Computed values

Li4RhBeH4 (P4mm); r2SCAN; mass of H2 liberated in step 1 per unit mass of starting material 0.35 %
CrZrSe3F (C2/m); r2SCAN+rVV10; ΔHf -1.73 eV atom⁻¹
NbVS4 (Pmmn); r2SCAN+rVV10 (remark: the magnetic order is undecided); max. atomic moment 1.05 μ_B; volume magnetization μ0M 0.00 T; energy by which FM order is favored over the best competing order -2 meV per magnetic atom
FePd6Ag (Fm-3m); r2SCAN; max. atomic moment 3.59 μ_B; volume magnetization μ0M 0.52 T; absolute spin polarisation at the Fermi level 55 %; energy by which FM order is favored over the best competing order 88 meV per magnetic atom
AlHf2O3 (P21/m); r2SCAN; mean atomic volume 13.2 Å^3/atom
Li2Fe2Os2O9 (P-3c1); r2SCAN; ΔHf -1.55 eV atom⁻¹
Zr2GeN4 (P2/m); r2SCAN; calculated electronic band gap 0.00 eV
orthorhombic CaGeO3 perovskite; TASK; calculated Eg,dir^TASK − Eg,fund^TASK 0.07 eV
RbDy2AlO5 (P21/c); r2SCAN (remark: 4f moments left out); net magnetic moment μ 0.00 Bohr magnetons per atom
LiGaI4 (P21/c), (100)-oriented surface; r2SCAN+rVV10; surface formation energy 0.16 J/m2
ZnFe2S4 (Pc); r2SCAN; shear modulus μ 21 GPa; elastic modulus 53 GPa
Mn2Co3Ir (P3m1); r2SCAN; ΔHf -0.08 eV atom⁻¹
CaAs (P-62m); AFQMC on cohesion (against r2SCAN+rVV10); AFQMC correction to E_coh -0.34 eV atom⁻¹
Y3Rh2Ge (Pnma); r2SCAN; mean atomic volume 22.0 Å^3/atom
InVO4-III; r2SCAN; bulk elastic modulus 87 GPa [experiment: bulk modulus 69 GPa (powder, synchrotron X-ray diffraction in a diamond-anvil cell)]
Ba3SrZn2Ir2O12 (Pn-3m); r2SCAN; shear modulus μ 64 GPa; elastic modulus 167 GPa